Simulation summary

CaSn$_{2}$S$_{3}$ (space group P$\bar{3}$m1, trigonal), at p = 3 GPa by HSE -> theoretical band-gap energy 0.8 eV
AgF$_{2}$H (space group R$\bar{3}$m, rhombohedral), at p = 8 GPa by GW (G0W0@PBE) -> theoretical band-gap energy 3.4 eV
μ-Nb$_{7}$Co$_{6}$, -1% uniaxial deformation along [1$\bar{1}$00] by r²SCAN -> theoretical band-gap energy 0.0 eV
Bi4Te4SeS (space group P2/m), -1.5% uniaxial strain along [010] by GW (G0W0@r2SCAN) -> theoretical band-gap energy 0.8 eV
AgFe$_{2}$GaTe$_{4}$ (space group P1, triclinic) by GGA-PBEsol (remark: not the ground state) -> theoretical band-gap energy 0.0 eV
CuCo$_{7}$ (space group P$\bar{6}$m2, hexagonal) by BEEF-vdW -> theoretical band-gap energy 0.0 eV
IF3 (space group P-1) by r2SCAN+D3(BJ) -> theoretical band-gap energy 2.0 eV
strontium hexafluorogermanate (SrGeF$_{6}$) (space group Fm$\bar{3}$m, cubic) by DD-RSH-CAM -> theoretical band-gap energy 14.2 eV
AgAlClBr$_{3}$ (space group P1, triclinic) by HSE -> theoretical band-gap energy 4.7 eV
RbCd$_{4}$P$_{2}$Sb (space group R$\bar{3}$m, rhombohedral), with the lattice vectors of RbCd$_{4}$P$_{2}$As by r2SCAN+rVV10 -> theoretical band-gap energy 0.2 eV
paramelaconite (Cu$_{4}$O$_{3}$), -2.4% (110) biaxial strain, out-of-plane dimension fixed by r²SCAN -> theoretical band-gap energy 0.0 eV; vs experiment: Cu4O3 (paramelaconite, I41/amd): optical gap = 1.75 eV (298 K, approximate, sputtered film, direct allowed transition assumed, Tauc plot)
NaLiBeGeSe$_{4}$ (space group I$\bar{4}$, tetragonal), +1% uniaxial deformation along [001] by vdW-DF3-opt1 -> theoretical band-gap energy 2.1 eV
Zn$_{2}$GeAs$_{3}$ (space group Cm, monoclinic), with the lattice vectors of Zn$_{2}$SnAs$_{3}$ by MVS -> theoretical band-gap energy 0.0 eV
Ta$_{3}$TiMn$_{8}$Al$_{4}$ (space group Pm$\bar{3}$m, cubic) by PBEsol+SOC -> theoretical band-gap energy 0.0 eV
Zr3Ni3Al2Ga (space group Amm2), on the lattice of Zr3Pt3Al2Ga by WC -> theoretical band-gap energy 0.0 eV
lithium bismuthate (LiBiO$_{3}$) (space group R3c, rhombohedral), with the lattice vectors of LiNbO$_{3}$ by HSE -> theoretical band-gap energy 2.2 eV; vs experiment: unstrained LiBiO3 (Pccn): band gap = 1.63 eV
RuSe2 (space group P-3m1) by rev-vdW-DF2 -> theoretical band-gap energy 0.0 eV; vs experiment: RuSe2 (Pa-3): optical gap = 1.0 eV (298 K)
CuGa$_{2}$AsS$_{2}$ (space group I$\bar{4}$m2, tetragonal) by LDA -> theoretical band-gap energy 0.0 eV
C$_{5}$N$_{4}$ (space group R3c, rhombohedral), at p = 1 GPa by GLLB-SC -> theoretical band-gap energy 8.7 eV
Tb2O3 (space group P-3m1) by OFR2 -> theoretical band-gap energy 0.0 eV; vs experiment: Tb2O3 (Ia-3): band gap = 3.8 eV (optical edge)
ordered Sn$_{0.625}$Ge$_{0.375}$O (space group P4mm, tetragonal) by rev-vdW-DF2 -> theoretical band-gap energy 0.5 eV
C$_{2}$H$_{7}$N$_{3}$Se$_{2}$ (space group P$\bar{1}$, triclinic) by r2SCAN+D3(BJ) -> theoretical band-gap energy 1.2 eV
carbon diselenide (CSe$_{2}$) (space group Pbcn, orthorhombic) by PBEsol+D3 -> theoretical band-gap energy 2.4 eV
Ca$_{2}$VO$_{4}$ (space group Pbam, orthorhombic), FM by r²SCAN -> theoretical band-gap energy 1.0 eV